First-principles data

GW (G₀W₀@PBE) run on ordered In0.5Ga0.5S0.5Se0.5 (space group P-6m2, hexagonal), -3% uniaxial strain along [0001], other dimensions held finished: calculated smallest direct gap = 1.169 eV
rev-vdW-DF2 run on BN (space group Fmm2, orthorhombic), +2% uniaxial strain along [010] finished: longest distance from N to its first shell of neighbours = 1.449 Å, mean transverse strain = 0.002 %
PET-OMat-S (machine-learned potential) run on TaSbSe5 (space group I4mm, tetragonal) finished: volume = 47.0 Å³ per atom
GGA-PBE run on Cd2HgTe3 (space group C222, orthorhombic) finished: volume = 36.4 Å³ per atom
DFT-LDA run on ZrSSe (space group P3m1, trigonal) finished: calculated band gap = 0.32 eV [experiment: ZrSSe (alloy, P-3m1): band gap = 1.32 eV (optical absorption)]
r2SCAN meta-GGA run on fcc YH3 finished: density of states within about 0.2 eV of the Fermi level = 0.058 states/eV per atom
GGA-PBEsol run on Cs3BrI2 (space group P4/mmm), +1.5% biaxial strain in the (001) plane finished: calculated smallest direct gap = 3.846 eV
GGA-PBE run on InF3 (space group Pm-3m, cubic), on the lattice of ScF3 (remark: without LO-TO splitting) finished: top optical phonon = 632 cm⁻¹
optB86b-vdW run on WTe2, 2D slab, +0.5% biaxial strain in its plane finished: ionization potential = 4.88 eV
PET-OMAD-S (machine-learned potential) run on LiRhSc2 (space group Fm-3m) finished: shear modulus (Hill average) = 27.05 GPa, Young's modulus (Hill average) = 73.63 GPa, elastic constant C11 = 134.2 GPa, elastic constant C12 = 65.46 GPa, elastic constant C44 = 23.03 GPa, Poisson's ratio (Hill average) = 0.361
MACE-MPA-0 (machine-learned potential) run on IrCoSi2 (space group P21, monoclinic) finished: bulk modulus = 268 GPa
PBE+D3(BJ) run on K2SrH2Br2 (space group P4/mmm, tetragonal), at 2 GPa finished: volume = 27.7 Å³ per atom